DFT results

We ran r2SCANh on Hf2 O8 Ti1 Zr1 (P-4m2) (1.5 GPa) and found that its computed smallest direct gap is 3.545 eV.
When rutile NiF2 (P4_2/mnm) (biaxially strained by +1.2% in the (001) plane) is calculated with DFT-PBEsol, the computed smallest direct gap is 1.114 eV. When unstrained NiF2 (P42/mnm) is measured, the band gap is 9.0 eV.
We ran DFT (LDA) on Al1 N2 Y1 (P3m1) and found that its computed smallest direct gap is 2.430 eV.
When delafossite ScCuO2 (R-3m) (at 3 GPa) is calculated with r2SCANh, the computed smallest direct gap is 3.311 eV. In experiments on ScCuO2 (3-layer polytype, R-3m) at ambient pressure, the optical gap is 3.88 eV (powder, UV-vis absorption spectra).
We ran WC on Cd1 Mg1 O3 Zn1 (Imm2) (uniaxial [100] strain of -1.5%) and found that its computed smallest direct gap is 0.647 eV.
When YAl5N6 (P-3m1) (on the lattice of YGa5N6) is calculated with GW (G0W0@PBE), the computed smallest direct gap is 2.426 eV.
When Cu1 Ga1 O4 Si1 (Cc) (biaxially strained by -1.5% in the (001) plane) is calculated with HSE06+D4, the computed smallest direct gap is 2.179 eV.
We ran DFT-HSE06 on S2 Sn1 (P6_222) and found that its computed smallest direct gap is 1.800 eV. In experiments on S2 Sn1 (P-3m1), the smallest direct gap is 2.88 eV (optical measurement).
When Ge4 S1 Se3 (Pm) (biaxially strained by -1% in the (001) plane) is calculated with HSE06@PBE, the computed smallest direct gap is 1.418 eV.
We ran HSE06@PBE on K1 La1 O6 Zr2 (I-42m) ((001) plane strained biaxially by -3.6%, remaining dimensions unchanged) (remark: doubtful: the pseudopotential, basis or grid may have caused an error) and found that its computed smallest direct gap is 6.019 eV.
We ran GW (G0W0@PBE) on Mo1 S1 Te1 (R3m) (biaxially strained by -1.6% in the (0001) plane) and found that its computed smallest direct gap is 1.684 eV.
When HfTiBr5Cl3 (P1) is calculated with HSEsol, the computed smallest direct gap is 2.857 eV.
We ran DFT-r2SCAN on h-BN (P6_3/mmc) and found that its computed smallest direct gap is 4.151 eV. Experimentally, BN (hexagonal (layered), P63/mmc) has a smallest direct gap of 6.42 eV (film, 300 K, photocurrent excitation spectroscopy).
When a sheet of W2MoS5Se is calculated with HSE06@PBE, the computed smallest direct gap is 2.204 eV.
When Li2PdS2 (Immm) is calculated with r2SCAN0, the computed smallest direct gap is 3.430 eV.
When Ga1 Nb1 O4 (Pmc2_1) (+0.75% shear deformation between [100] and [010]) is calculated with DFT-PBEsol, the computed smallest direct gap is 2.075 eV.
When B2 O3 (R-3c) is calculated with HSE06@PBE, the computed smallest direct gap is 6.901 eV.
When As1 Ga3 P2 (Imm2) is calculated with DFT-PBE, the computed smallest direct gap is 1.034 eV.
We ran r2SCAN+rVV10 on PbSiN2 (P3m1) (-0.5% biaxial strain in the (0001) plane) and found that its computed smallest direct gap is 1.618 eV.
We ran DFT (LDA) on Al1 As6 Ga6 Sb1 (Cm) and found that its computed smallest direct gap is 0.340 eV.
We ran GW (G0W0@LDA) on rock-salt NaBr (Fm-3m) (-1.2% biaxial strain in the (001) plane) and found that its computed smallest direct gap is 6.520 eV. When unstrained NaBr (rock-salt, Fm-3m) is measured, the band gap is 7.5 eV (approximate).
When Ge1 Si1 (P-3m1) (uniaxial [0001] strain of -3%) is calculated with B3LYP, the computed smallest direct gap is 1.368 eV.
When Zn2STe (P3m1) is calculated with GW (G0W0@PBE), the computed smallest direct gap is 1.023 eV.
When TiSiC2 (P63mc) (-1% biaxial strain in the (0001) plane) is calculated with DFT-r2SCAN, the computed smallest direct gap is 1.149 eV.